Simulation summary

triclinic C9H11Cd2NO13(1 0 0) surface (P-1), terminated by H (out of H2O2) over a half-occupied layer of H, HO2 (out of H2O2) and 2 O
functional: r2SCAN+rVV10
outer atoms move out from slab middle (H): 0.08 Å

tetragonal ordered Ba0.25Sr0.75S(1 1 1) surface (P4/mmm), terminated by a half-occupied layer of BaS over SrS
functional: r2SCAN+rVV10
filled surface states above valence top: 0.37 eV
tensile surface stress averaged over directions: 0.5 N/m

AgAl3As2Te2 (P-4m2), Ni on Al's site, site 1d at 0 0 0.5, in the growth that favours it most
functional: r2SCAN+rVV10 with HSE06 band edges
remark: further charges may be stable
formation energy with Fermi level at valence band top (charge -1): 1.77 eV
formation energy with Fermi level at valence band top (charge -2): 2.92 eV
formation energy with Fermi level at valence band top (charge -3): 4.94 eV

cubic O6ReSr2Yb(1 1 1) surface (Fm-3m), terminated by a half-occupied layer of Yb over SrO3
functional: r²SCAN
tensile surface stress averaged over directions: 1.5 N/m

cubic Au3Sb4Y3 (I-43d), vacant Y site (Va_Y), in the growth that favours it most
functional: r2SCAN with HSE06 band edges
remark: further charges may be stable
formation energy with Fermi level in mid gap: 1.38 eV

cuprite (Cu2O), N-vacancy pair (N_O–Va_Cu)
functional: HSE
remark: the host may rearrange around v_Cu(0)
binding energy (positive if they attract) (N_O(0) + v_Cu(0) → N_O–v_Cu(0)): 0.12 eV

rhombohedral AlLaO3 (R-3c), Ca-N pair (Ca_La–N_O)
functional: r²SCAN
remark: the host may rearrange around Ca_La–N_O(+1); the host may rearrange around N_O(+2)
binding energy (positive if they attract) (Ca_La(-1) + N_O(+2) → Ca_La–N_O(+1)): 0.85 eV

orthorhombic Ca3Pt4Si4(0 1 0) surface (Immm), terminated by Ca3Pt4Si4 over Ca3Pt4Si4
functional: r²SCAN
tensile surface stress averaged over directions: 0.9 N/m

YAg2 (I4/mmm), (110) surface, ending in YAg2 over YAg2
functional: r²SCAN
work function: 3.6 eV

orthorhombic O4SrY2 (Cmcm), vacant O site (Va_O), site 4c at 0 0.45 0.25
functional: r2SCAN with HSE06 band edges
remark: further charges may be stable
zero phonon line (hole capture at charge +1): 2.93 eV
relaxation energy (hole capture at charge +1): 0.80 eV
mean phonon energy (hole capture at charge +1): 47 meV
lower bound on the Huang Rhys factor (hole capture at charge +1): 17.0
classical barrier to nonradiative capture (hole capture at charge +1): 1.43 eV
emission peak if radiative (hole capture at charge +1): 2.14 eV

cubic LaP3Sr3(1 1 0) surface (P213), terminated by P over Sr2P
functional: r2SCAN+rVV10
surface energy: 1.1 J/m2

wurtzite-stannite Cu2CdGeS4 (Pmn21)
functional: r²SCAN
volume: 20 Å³/atom
measured: volume 19.85 Å³/atom (diffraction)